| Compound | Symmetry | Case | Method | Mean atomic volume [Å^3/atom] | experiment |
|---|---|---|---|---|---|
| Ga3NP2 | Imm2 | - | PET-OMat-S (machine-learned potential) | 17.4 | - |
| rock-salt HfN | Fm-3m | at 6 GPa | PBEsol | 11.1 | HfN (Fm-3m) at ambient pressure: volume 11.53 Å³/atom (diffraction) |
| NiSi3P4 | I-42m | - | PBEsol | 17.3 | volume 17.22 Å³/atom (diffraction) |
| HgZnTe2 | R3m | - | PBE | 32.9 | - |